1. Pb5Se3Te2 (C2/m), -2.4% biaxial strain in the (0001) plane: GFN1-xTB (tight binding) volume 27.1 Å3/atom
2. rhombohedral indium oxide, biaxial ε∥ = -0.5%, (10-10) plane: SevenNet-0 (machine-learned potential) volume 13.2 Å3/atom [measured: unstrained In2O3 (R-3c): volume = 12.61 Å³/atom (diffraction)]
3. Zr5CuPb3 (P6_3/mcm), at 1 gigapascals: PBE volume 21.9 Å3/atom
4. rhenium nitride tetrachloride (I4), ε_[001] = +2.4%, uniaxial: r2SCAN+rVV10 volume 22.7 Å3/atom
5. CsGaS2-mC16 (C2/c), -1% uniaxial strain along [010]: PBE volume 33.0 Å3/atom [measured: unstrained CsGaS2 (C2/c): volume = 30.83 Å³/atom (diffraction)]
6. ZnAl2CGe (P3m1), at 8 gigapascals: PBE (remark: doubtful) volume 14.9 Å3/atom
7. ordered Cd0.25Zn0.75Te (P-43m): MACE-MPA-0 (machine-learned potential) volume 31.5 Å3/atom
8. LaLuTa2O8 (C2), biaxial ε∥ = +2%, (001) plane: PET-OMat-S+D3(BJ) (machine-learned potential) volume 13.0 Å3/atom